Computed values

Task: estimate the SevenNet-l3i5 (machine-learned potential) result for NdZn2Si2 (space group I4/mmm) (at 4 GPa).
Answer: volume 17.6 Å³ per atom

Task: estimate the MACE-MPA-0 (machine-learned potential) result for KAu$_5$ (space group P6/mmm, no. 191).
Answer: volume 22.3 Å³ per atom
Measurements on KAu5 (P6/mmm) find a volume of 20.75 Å³/atom (diffraction).

Q: What does EAM (force field) give for CuAl$_4$ (space group C2/m, no. 12) (at 10 gigapascals)?
A: The volume is 14.1 Å³ per atom.

Task: estimate the GGA-PBEsol result for Al$_2$AsN (space group F$\bar{4}$3m, no. 216).
Answer: volume 16.3 Å³ per atom

Q: What does SevenNet-0 (machine-learned potential) give for ZrTiO4 (space group P-4m2)?
A: The volume is 10.9 Å³ per atom.

Task: estimate the r²SCAN result for ReGe$_2$ (space group I4/mmm, no. 139).
Answer: volume 14.8 Å³ per atom

Q: What does GGA-PBE give for NiAgCu$_2$In$_2$ (space group P$\bar{6}$m2, no. 187) (at 1.5 gigapascals)?
A: The volume is 16.1 Å³ per atom.

Q: What does GGA-PBE give for Tb$_2$VB$_4$ (space group Ibam, no. 72)?
A: The volume is 15.7 Å³ per atom.

Task: estimate the GGA-PBE result for beta-Si3N4 (space group P63/m) (+3.6% uniaxial strain along [1-100]).
Answer: volume 10.8 Å³ per atom
Measurements on unstrained Si3N4 (P63/m) find a volume of 10.39 Å³/atom (150 K, diffraction).

Task: estimate the GGA-PBEsol result for SrAl$_2$NbO$_6$ (space group R32, no. 155).
Answer: volume 10.1 Å³ per atom

Q: What does GGA-PBE give for hcp Cu (space group P63/mmc)?
A: The volume is 12.0 Å³ per atom.
As measured, Cu (Fm-3m) has a volume of 11.81 Å³/atom (diffraction).

Q: What does GGA-PBEsol give for Pt$_3$Hg (space group Pm$\bar{3}$m, no. 221) (+1.6% (111) biaxial strain)?
A: The volume is 16.3 Å³ per atom.